Computed values

Calculations on Ni1 S2 [#58] with r²SCAN+rVV10 yield a V/N of 14.8 Å^3/atom. Measurements on Ni1 S2 (Pa-3) find a volume of 15.33 Å³/atom (diffraction).